DFT results

BaPtSn₂ (#166)
functional: DFT-HSE06
softest optical mode frequency at q = 0 (negative if unstable): 65.17 cm⁻¹

SrCaAu2As2 (Imm2)
functional: DFT-PBEsol
elastic-constant Debye temperature TD: 236.2 K

AgCuCdSnS4 (I-4)
functional: PET-OMat-S (machine-learned potential)
bulk modulus B: 56 GPa

scandium vanadate (ScVO₄) (#63)
functional: DFT-HSE06
computed band gap Eg: 4.59 eV
lab value: ScVO4 (I41/amd): optical gap = 3.49 eV (77 K, lowest band of the luminescence excitation spectrum)

Ba₂LaRuO₆ (#148), +1.5% biaxial strain in the (0001) plane, other dimensions held
functional: DFT-PBEsol
remark: not the ground state
softest optical mode frequency at q = 0 (negative if unstable): 61.14 cm⁻¹

Cs₂SeI₄ (#139), +1.5% biaxial strain in the (001) plane
functional: DFT-PBEsol
strain energy Es: 0.795 meV per atom
⟨σ∥⟩ (tension positive): 0.164 GPa

Na3AuO (Pm-3m)
functional: DFT-r2SCAN
computed band gap Eg: 1.35 eV

InGaB₂P₄ (#38)
functional: DFT-PBEsol
softest optical mode frequency at q = 0 (negative if unstable): 56.41 cm⁻¹